When ice VIII (H2O) is calculated with PBE+D3(BJ), the calculated energy band gap is 5.3 eV. When H2O (ice, P63/mmc) is measured, the optical gap is 7.4 eV (ultraviolet absorption edge).

We ran PBE0@PBE on trigonal ordered Cd0.5Zn0.5Te (P3m1, trigonal) (+1.5% uniaxial strain along [11-20]) and found that its calculated energy band gap is 2.2 eV.

When rhombohedral ordered Cs0.5K0.5Cl0.5I0.5 (R3m, rhombohedral) (+2.25% shear strain between [1-100] and [0001]) is calculated with WC, the calculated energy band gap is 3.8 eV.

We ran PBEsol0 on Sc2Ge2Se2S3 (P3m1) (+1% biaxial strain in the (0001) plane, other dimensions held) and found that its calculated energy band gap is 1.9 eV.

We ran HSE06@PBE on orthorhombic LiGeNbO5 (Pnma, orthorhombic) and found that its calculated energy band gap is 5.5 eV.

We ran LDA on hexagonal WC (P63mc, hexagonal) (on the lattice of WN) and found that its calculated energy band gap is 0.0 eV. As measured, unstrained WC (P-6m2) has a band gap of 0 eV (a metal, no gap).

When orthorhombic ordered W0.5Mo0.5Te2 (Pmmn, orthorhombic) (-1.5% uniaxial strain along [001]) is calculated with PBE, the calculated energy band gap is 0.8 eV.

We ran HSE06 on monoclinic Al6N5P (Cm, monoclinic) and found that its calculated energy band gap is 1.6 eV.

When monoclinic ordered SrGa1.5Al2.5 (P2, monoclinic) (-2.4% uniaxial strain along [001]) is calculated with PBEsol, the calculated energy band gap is 0.0 eV.

We ran PBE on tetragonal ordered Ge0.5Si0.5S2 (I-4, tetragonal) (+3% uniaxial strain along [001], other dimensions held) and found that its calculated energy band gap is 2.3 eV.

We ran WC on tetragonal Nb3P (I-42m, tetragonal) and found that its calculated energy band gap is 0.0 eV. In the lab, Nb3P (Ti3P type (tP32), P42/n) shows a band gap of 0 eV (a metal, no gap).

When orthorhombic ordered Hf0.5Zr0.5NbN2 (Pmm2, orthorhombic) (-1% biaxial strain in the (001) plane) is calculated with optB88-vdW, the calculated energy band gap is 0.0 eV.

We ran B3LYP on InSb-I (at 8 GPa) and found that its calculated energy band gap is 1.3 eV. When InSb (F-43m) at ambient pressure is measured, the band gap is 0.17 eV (298 K, direct).

When hexagonal ScInO3 (P63/mmc, hexagonal) (at 4.5 GPa) is calculated with optB88-vdW, the calculated energy band gap is 2.2 eV.

When rhombohedral Fe2Co (R32, rhombohedral) (-2.25% biaxial strain in the (0001) plane, other dimensions held) is calculated with LDA, the calculated energy band gap is 0.0 eV.

When CuAlO2 (R3m) is calculated with HSE06, the calculated energy band gap is 0.0 eV.

When calcite-type GaBO3 (R-3c) is calculated with HSE06@PBE, the calculated energy band gap is 6.0 eV.

When body-centered tetragonal In is calculated with SCAN, the calculated energy band gap is 0.0 eV. Measurements on it find a band gap of 0 eV (a metal, no gap).

We ran B3LYP on Cu2AlGaO4 (P-3m1) and found that its calculated energy band gap is 3.3 eV. In the lab, CuAl0.5Ga0.5O2 (alloy, R-3m) shows a band gap of 2.84 eV (optical absorption).

When trigonal TaReS2Te2 (P3m1, trigonal) (+0.75% biaxial strain in the (0001) plane) is calculated with PBE, the calculated energy band gap is 0.0 eV.

We ran PBE on trigonal ordered Ge0.75Si1.25C (P3m1, trigonal) and found that its calculated energy band gap is 0.0 eV.

When HfTiGe2Si2 (F222) (+0.8% biaxial strain in the (010) plane) is calculated with PBEsol, the calculated energy band gap is 0.0 eV.

When monoclinic SeS2 (C2, monoclinic) (-2% biaxial strain in the (010) plane) is calculated with PBE+D3(BJ), the calculated energy band gap is 1.2 eV.

When monoclinic ordered NbAs0.5P0.5 (Pc, monoclinic) (+1.5% uniaxial strain along [001]) is calculated with r²SCAN, the calculated energy band gap is 0.0 eV.